Computed values

Ge4Si in C2/m, #12 was studied in DFT-LDA, where its minimum interatomic distance excluding H atoms equals 2.386 Å. Within HSE06@PBE, the neutral oxygen vacancy (site 2 of 2) in Ga3AlO6 in R3, #146 (cell size N_atoms = 40) is found to have a calculated largest E_g near the Fermi energy of 3.805 eV and a calculated electronic gap between occupied and empty levels of 3.805 eV. In the lab, Al0.5Ga1.5O3 (alloy, monoclinic beta, C2/m) shows a band gap of 5.15 eV (film, XPS energy loss onset). Sr3Ca3Hg4 in Amm2 was studied in GGA-PBE (remark: doubtful: it includes the strain energy of another functional's geometry), where its formation enthalpy equals -0.4 eV atom⁻¹. A sheet of MgCdI4 was studied in GGA-PBEsol (remark: doubtful: it includes the strain energy of another functional's geometry), where its mixing enthalpy ΔH_mix with respect to CdI2 and MgI2 in the same 2D structure equals 2.401 meV/atom. K4ZnPAs in R3m, #160 was studied in GGA-PBEsol (remark: doubtful), where its ε_∞ (isotropic average) equals 4.916 and its long-wavelength refractive index n_∞ averaged over polarisation directions equals 2.217. Within PET-OMat-S (machine-learned potential), the neutral platinum vacancy (next to 10 Pt and 2 Ti) in TiPt8 in I4/mmm, #139 (supercell size: 27 atoms, chemical potential limit: Pt-rich) is found to have an E_form of 1.2 eV. The (101) surface plane of PtSi4 in P4/nbm, #125 (7.3 Å thick) was studied in BLYP (remark: doubtful: it includes the strain energy of another functional's geometry), where its surface energy equals 0.2 J m-2. Aluminum-site gallium in AlN in Fm-3m, #225 (substitution level 1/16) was studied in GGA-PBEsol, where its lattice parameter a equals 4.057 Å, its average distance from the dopant site to its 6 nearest neighbors equals 2.062 Å and its relative variation of the volume per atom equals 0.918 %.